Calculated properties

- TlZr₂C MAX phase: DFT-r2SCAN average volume per atom 19 Å3/atom
- HfTaNb4N6 (Pm): DFT-PBEsol (remark: doubtful: it relaxed to a cell whose proportions differ from the given one's by over 8%) average volume per atom 11 Å3/atom
- Mo₃WNb₃ (R3m), +1% biaxial strain in the (0001) plane: DFT-r2SCAN average volume per atom 17 Å3/atom
- ZrLi₄CO₆ (C2), at 16 GPa: DFT-r2SCAN average volume per atom 9 Å3/atom
- NiMn₃N (P4/mmm), -1% uniaxial strain along [110]: PET-OMat-S (machine-learned potential) average volume per atom 11 Å3/atom [lab value: unstrained NiMn3N (Pm-3m): volume = 11.74 Å³/atom (diffraction)]
- ZrSSe (R3m): PBE+D3(BJ) average volume per atom 23 Å3/atom
- TiPbO₃ (I4/mcm): MACE-MPA-0 (machine-learned potential) average volume per atom 13 Å3/atom [lab value: TiPbO3 (P4mm): volume = 12.62 Å³/atom (298 K, diffraction)]
- In2GaAlP4 (P-4m2), -1% biaxial strain in the (001) plane: PET-OMat-S (machine-learned potential) average volume per atom 23 Å3/atom
- Ag (Fm-3m): DFT-PBEsol average volume per atom 17 Å3/atom [lab value: volume = 16.87 Å³/atom (diffraction)]
- Sb2TaOsO8 (I-4): DFT-PBE average volume per atom 13 Å3/atom
- ZnPtGe₂ (P-3m1): optB88-vdW average volume per atom 19 Å3/atom
- Al₄Ni₃Pt (R3): PET-OMAD-S (machine-learned potential) average volume per atom 13 Å3/atom